cubic Ag3Sn2Si3P6 (I-43m) | HSE06 | theoretical least direct gap: 0.55 eV
orthorhombic ErCl3 (Fddd) | HSE06 (remark: 4f levels left out) | theoretical least direct gap: 6.11 eV
orthorhombic SiS (Pmma) | HSE06 | theoretical least direct gap: 0.96 eV
cubic CsKS (F-43m) | HSE06 | theoretical least direct gap: 3.82 eV
trigonal NiW2S6 (P-3m1) | HSE06 | theoretical least direct gap: 1.47 eV
andalusite (Al2SiO5) | HSE06 | theoretical least direct gap: 6.86 eV | density: 3.15 g/cm³ | energy above competing phases: -3 meV/atom [observed: band gap = 9.2 eV (andalusite, 300 K, normal-incidence specular reflectance), density = 3.1426 g/cm³ (andalusite, X-ray)]
orthorhombic GeWO4 (Cmmm) | r2SCANh | theoretical least direct gap: 1.40 eV | density: 8.75 g/cm³
rhombohedral BiSbTeSe2 (R3m) | HSE06 | theoretical least direct gap: 1.18 eV [observed: BiSbTeSe2 (alloy, R-3m): band gap = 0.16 eV (300 K, onset of infrared transmittance)]
monoclinic CuTa3O8 (P21/c) | r2SCANh | theoretical least direct gap: 1.98 eV | theoretical band gap with spin-orbit coupling: 1.85 eV | density: 8.75 g/cm³ | energy above competing phases: 34 meV/atom
antifluorite Mg2Sn (Fm-3m) | HSE06 | theoretical least direct gap: 2.05 eV [observed: smallest direct gap = 1.2 eV]
orthorhombic Ge5Si (Pbam) | HSE06 | theoretical least direct gap: 0.99 eV
CuCd3AlTe5 (P1) | HSE06 | theoretical least direct gap: 1.69 eV
monoclinic LuCu6Ta7O22 (C2) | r2SCAN+U | theoretical least direct gap: 2.20 eV
monoclinic ZnTiO3 (C2/m) | HSE06 | theoretical least direct gap: 3.68 eV [observed: ZnTiO3 (R-3): band gap = 3.06 eV]
tetragonal LaCdPO (P4/nmm) | HSE06 | theoretical least direct gap: 2.19 eV
orthorhombic CuPd3O4 (Pnnm) | r2SCAN+U | theoretical least direct gap: 0.31 eV
Cd4BeSe5 (I-4) | HSE06 | theoretical least direct gap: 1.97 eV | theoretical band gap with spin-orbit coupling: 1.83 eV
B2AsP (P-4m2) | HSE06 | theoretical least direct gap: 1.99 eV | theoretical band gap with spin-orbit coupling: 1.74 eV | density: 4.22 g/cm³ | energy above competing phases: 27 meV/atom
monoclinic SrGa2P2 (P2/m) | HSE06 | theoretical least direct gap: 1.25 eV
LiTaO2 (P63/mmc) | HSE06 | theoretical least direct gap: 2.72 eV | density: 9.66 g/cm³ | energy above competing phases: -30 meV/atom
cubic SnTe3O8 (Ia-3) | HSE06 | theoretical least direct gap: 4.65 eV
cubic Rb2LiGaF6 (Fm-3m) | HSE06 | theoretical least direct gap: 8.81 eV
monoclinic SmAcBe2O5 (Cc) | HSE06 (remark: 4f levels left out) | theoretical least direct gap: 5.92 eV | theoretical band gap with spin-orbit coupling: 5.88 eV
LaZnSiH (P3m1) | HSE06 | theoretical least direct gap: 1.25 eV | density: 5.69 g/cm³ | energy above competing phases: -56 meV/atom